{"compound": "TiAl3-type VPt₃", "system": "uniaxial strain ε = +1.5% along [110]", "method": "PET-OMat-S (machine-learned potential)", "remark": "without LO-TO splitting", "highest Γ-point phonon frequency [1/cm]": 174}
{"compound": "Mg1 O4 Sr1", "space_group": "C2", "method": "r²SCAN", "remark": "without LO-TO splitting", "highest Γ-point phonon frequency [1/cm]": 875}
{"compound": "ordered Sn₀.₂Si₀.₃Ge₀.₅", "space_group": "R3m", "method": "GGA-PBEsol", "remark": "without LO-TO splitting", "highest Γ-point phonon frequency [1/cm]": 381}
{"compound": "Ba1 In2 O6 Sn1", "space_group": "R3", "method": "SevenNet-l3i5 (machine-learned potential)", "remark": "without LO-TO splitting", "highest Γ-point phonon frequency [1/cm]": 615}
{"compound": "2H-WS₂", "system": "[112̄0]–[0001] shear strain: +2.25%", "method": "r2SCAN+D3(BJ)", "remark": "without LO-TO splitting", "highest Γ-point phonon frequency [1/cm]": 445, "experiment": "unstrained WS2 (P63/mmc): highest zone-centre phonon = 438.3 cm⁻¹ (powder, 300 K, infrared reflectance)"}
{"compound": "chalcopyrite CuInS₂", "system": "biaxial ε_∥ = -3%, (100) plane", "method": "AM05", "remark": "without LO-TO splitting", "highest Γ-point phonon frequency [1/cm]": 328, "experiment": "unstrained CuInS2 (I-42d): highest zone-centre phonon = 328 cm⁻¹ (infrared spectroscopy)"}
{"compound": "Ga3Al2As4Sb", "space_group": "Imm2", "method": "PET-OMat-S (machine-learned potential)", "remark": "without LO-TO splitting", "highest Γ-point phonon frequency [1/cm]": 363}
{"compound": "N2 Zn1 Zr1", "space_group": "I4̄2d", "method": "r²SCAN", "remark": "without LO-TO splitting", "highest Γ-point phonon frequency [1/cm]": 728}
{"compound": "In3 N7 Sc4", "space_group": "R3m", "system": "uniaxial strain ε = -1.5% along [0001]", "method": "r²SCAN", "remark": "without LO-TO splitting", "highest Γ-point phonon frequency [1/cm]": 649}
{"compound": "As1 Co2 Sb1 Se2", "space_group": "P2₁", "system": "with the lattice vectors of Co₂SbAsS₂", "method": "PET-MAD-S 1.6 (machine-learned potential)", "remark": "without LO-TO splitting", "highest Γ-point phonon frequency [1/cm]": 338}
{"compound": "Li2SiS3", "space_group": "Cmc21", "system": "at 2 GPa", "method": "r²SCAN", "remark": "without LO-TO splitting", "highest Γ-point phonon frequency [1/cm]": 605}
{"compound": "Nb1 Se4 Ti1", "space_group": "P2/m", "system": "biaxial ε_∥ = +2%, (001) plane", "method": "rVV10", "remark": "without LO-TO splitting", "highest Γ-point phonon frequency [1/cm]": 276}
{"compound": "ordered GaP₀.₂As₀.₈", "space_group": "I4̄m2", "system": "biaxial ε_∥ = -0.8%, (001) plane", "method": "GGA-PBEsol", "remark": "without LO-TO splitting", "highest Γ-point phonon frequency [1/cm]": 354}
{"compound": "C1 Ti1 Zr3", "space_group": "Pm3̄m", "method": "SevenNet-l3i5 (machine-learned potential)", "remark": "without LO-TO splitting", "highest Γ-point phonon frequency [1/cm]": 403}
{"compound": "ordered TiPtGe₀.₅Si₀.₅", "space_group": "R3m", "method": "GGA-PBEsol", "remark": "without LO-TO splitting", "highest Γ-point phonon frequency [1/cm]": 334}
{"compound": "KCuO", "space_group": "I4/mmm", "system": "+3% biaxial strain in the (001) plane", "method": "SevenNet-l3i5 (machine-learned potential)", "remark": "without LO-TO splitting", "highest Γ-point phonon frequency [1/cm]": 547}